{"formula": "diarsenic triselenide", "sg": "C2/m, #12", "case": "+4.5% (100) biaxial strain", "lab value": "unstrained As2Se3 (C2/m): volume 23.13 Å³/atom (diffraction)", "xc": "LDA", "volume [Å³ per atom]": 23.5}
{"formula": "Ti2IrPtSi4", "sg": "Pm", "case": "-3% biaxial strain in the (100) plane", "xc": "LDA", "volume [Å³ per atom]": 13.4}
{"formula": "Ti₃NiSi₄", "sg": "Pm, #6", "xc": "PBEsol", "volume [Å³ per atom]": 13.7}
{"formula": "ordered In₀.₅Al₀.₂₅Ga₀.₂₅As", "sg": "P3m1, #156", "xc": "PBEsol", "volume [Å³ per atom]": 25.5}